Calculated properties

compound	space group	case	theory	remark	result	expt.
SrZn₂GeSi	I4mm	(100)-oriented surface, 6.5-Å-thick slab	DFT-HSE06	-	computed band gap 0.00 eV	-
AuAg<sub>14</sub>Zn intermetallic	Amm2	neutral gold-on-silver antisite (site 6 of 7), supercell size: 32 atoms, reference: pure elements	AM05	doubtful: it includes the strain energy of another functional's geometry	formation energy -0.17 eV	-
AlAg<sub>2</sub>BO<sub>4</sub>	I-4	(100) surface plane, 9.6 Å thick film	optPBE-vdW	doubtful: it includes the strain energy of another functional's geometry	surface energy 1.44 J/m²	-
Ag2HgSiS4	Pmn21	-	DFT-r2SCAN	-	median energy of the optical transitions 5.568 eV	-
niobium silicide (Nb<sub>3</sub>Si<sub>2</sub>)	P4/mbm	iron incorporated on the niobium sublattice (4-fold site), Fe doping level: 8.33%	DFT-r2SCAN	-	density of states within about 0.4 eV of the Fermi level 0.481 states/eV per atom; spin polarisation near the Fermi level -14.72 %; net spin moment of the cell 3.095 μB; largest spin moment on one atom 2.976 μB	-
Ba<sub>4</sub>AgIn intermetallic	P4/mmm	lead incorporated on the silver sublattice, 1 in every 4 substituted	DFT-r2SCAN	-	substitution energy -1.57 eV	-
La<sub>3</sub>RuIn intermetallic	P6<sub>3</sub>/mmc	(10-10) surface plane, 6.5 Å thick film	DFT-r2SCAN	-	mean distance to the nearest neighbour 2.908 Å; distance between the film's outermost nuclei 4.423 Å; shortest distance between two atoms 2.669 Å	-
La3GaSi	P21/m	(010) surface, 7.3 Å film	DFT-r2SCAN	-	computed band gap 0.00 eV	-
HfTa5W6	Immm	-	PET-OMat-S (machine-learned potential)	without LO-TO splitting	highest zone-center phonon frequency 183 cm⁻¹	-
ordered Ta<sub>0.375</sub>Nb<sub>0.625</sub>	P4/mmm	(110) surface plane, 11.6 Å thick film	DFT-r2SCAN	-	work function 4.65 eV	-
wurtz-kesterite SnZnLi<sub>2</sub>Se<sub>4</sub>	-	lead incorporated on the lithium sublattice (site 1 of 2), 1 in every 8 substituted	SCAN+rVV10	-	computed widest gap near the Fermi level 1.078 eV; computed gap between filled and empty levels 0.252 eV	undoped SnZnLi2Se4 (monoclinic, Pc): band gap 2.0 eV
Fe5Ir	Cmmm	(100) surface, 4.0 Å film	PBEsol+SOC	-	density of states within about 0.2 eV of the Fermi level 1.156 states/eV per atom; largest spin moment on one atom 2.782 μB; largest orbital moment on one atom, in size 0.083 μB	-
In<sub>7</sub>P<sub>2</sub>Sb<sub>5</sub>	P1	tellurium incorporated on the antimony sublattice (site 5 of 5), 1 in every 10 substituted	r2SCAN+D3(BJ)+SOC	doubtful: it includes the strain energy of another functional's geometry	substitution energy 0.13 eV	-
strontium platinum arsenide (SrPtAs)	I4<sub>1</sub>md	(110) surface plane, 13.6 Å thick film	DFT (LDA)	-	computed band gap 0.00 eV	bulk SrPtAs (P63/mmc): band gap 0 eV (a metal, no gap)
BaHg<sub>2</sub> intermetallic	Imma	neutral missing mercury atom, Ba-rich limit, 24-atom supercell	DFT-HSE06	doubtful: it includes the strain energy of another functional's geometry	formation energy 0.21 eV	-
SrZnC2N4	P21/m	Si substituting for C (site 1 of 2), 1 in 8	vdW-DF	doubtful: it includes the strain energy of another functional's geometry	substitution energy 1.49 eV	-